Computed values

| compound | space group | case | theory | remark | result | experiment |
|---|---|---|---|---|---|---|
| SnGe | F-43m | - | DFT-PBEsol | - | bulk modulus 52 GPa | - |
| Nb2LiKO6 | R3m | under biaxial strain of +1.6% in the (0001) plane, other dimensions fixed | DFT-r2SCAN | doubtful | hole mass (harmonic mean over directions) 2.199 m_e | - |
| SnReS4 | P2/m | - | r2SCAN+rVV10 | - | volume 20.3 Å³ per atom | - |
| InTe | - | ultrathin sheet | DFT-PBEsol | - | electron affinity 3.84 eV | - |
| Zr2HfBa3O9 | Cmmm | - | DFT-PBEsol | - | longest distance from O to its first shell of neighbours 2.099 Å | - |
| Bi2Se3O10 | C2/c | - | DFT-PBE | - | volume 16.0 Å³ per atom | volume 14.59 Å³/atom (173 K, diffraction) |
| Sn2CdAs2 | R-3m | - | DFT-r2SCAN | - | density of states within about 0.2 eV of the Fermi level 0.259 states/eV per atom | - |
| V2CrRbO7 | P2/c | - | PBE+U | - | volume 13.3 Å³ per atom | - |
| Ba2CaMoO6 | Fm-3m | +3% biaxial strain in the (001) plane | DFT-PBE | - | density 5.325 g/cm³; mean distance to the nearest neighbour 2.190 Å; shortest distance from Ba to its first shell of neighbours 3.021 Å; longest distance from Ba to its first shell of neighbours 3.084 Å; strain normal to the (001) plane -1.457 % | - |
| Fe4InNaO8 | F-43m | - | DFT-PBEsol | not the ground state; doubtful: the average over energy may be far from the value at the Fermi level itself, and can even change the other way | density of states within about 0.4 eV of the Fermi level 0.832 states/eV per atom; spin polarisation near the Fermi level -6.26 % | - |
| GeTeO4 | Cmmm | - | PET-OMat-S (machine-learned potential) | - | bulk modulus 162 GPa | - |
| MnBa3Sb2O9 | C2/c | - | PBE+U | - | formation energy -2.58 eV per atom | - |
| CuInO | Cmme | - | DFT-PBE | - | lattice constant a 6.038 Å; lattice constant b 8.358 Å; lattice constant c 4.461 Å; density 5.734 g/cm³; mean distance to the nearest neighbour 2.025 Å | - |
| CuFeOS | P3m1 | - | DFT-r2SCAN | not the ground state | magnetic moment 1.12 μB per atom | - |
| MoTi2N3 | P-3m1 | at a pressure of 3 GPa | DFT-PBEsol | - | lattice constant a 2.946 Å; lattice constant c 7.473 Å; density 6.910 g/cm³; mean distance to the nearest neighbour 2.096 Å; shortest distance from Mo to its first shell of neighbours 2.154 Å; longest distance from Mo to its first shell of neighbours 2.154 Å | - |
| CdZn3S2SeTe | Cm | (001)-plane biaxial strain: +1% | PET-OMAD-S (machine-learned potential) | - | energy relative to the unstrained cell 1.382 meV/atom; mean in-plane stress, positive in tension 0.962 GPa | - |
| AlCuNb2 | Pmmm | (001)-plane biaxial strain: -1% | DFT-PBEsol | without LO-TO splitting | highest zone-center phonon 355 cm⁻¹ | - |
| AlBN2 | P-62m | - | DFT-r2SCAN | - | calculated smallest direct gap 3.158 eV | - |
| WMo3Te8 | Pm | +1% uniaxial strain along [010] | PBE+D3(BJ) | - | lattice constant a 6.299 Å; lattice constant b 3.511 Å; lattice constant c 13.29 Å; density 8.447 g/cm³; mean distance to the nearest neighbour 2.735 Å; shortest distance from Mo to its first shell of neighbours 2.699 Å | - |
| AlZr2Ti | R-3m | uniaxially strained by -0.8% along [11-20] | SevenNet-0 (machine-learned potential) | - | volume 20.1 Å³ per atom | - |
| Sn3PtS8 | P-3m1 | - | rVV10 | - | elastic constant C13 19.90 GPa; elastic constant C33 32.78 GPa; elastic constant C44 11.52 GPa; Poisson's ratio (Hill average) 0.259 | - |
| AlRu2Cr | Fm-3m | at the lattice parameters of CrFe2Al | DFT (LDA) | - | density of states within about 0.2 eV of the Fermi level 0.644 states/eV per atom; mean Fermi velocity 2.802 10⁵ m/s; spin polarisation near the Fermi level 37.87 %; largest spin moment on one atom 0.495 μB | - |
| Al2In4P3Sb3 | Cm | uniaxially strained by +2.4% along [100] | DFT-PBE | - | volume 29.2 Å³ per atom | - |
| RbCsSiBrI5 | Imm2 | (001)-plane biaxial strain: +2.4% | GLLB-SC | doubtful | hole mass (harmonic mean over directions) 1.005 m_e | - |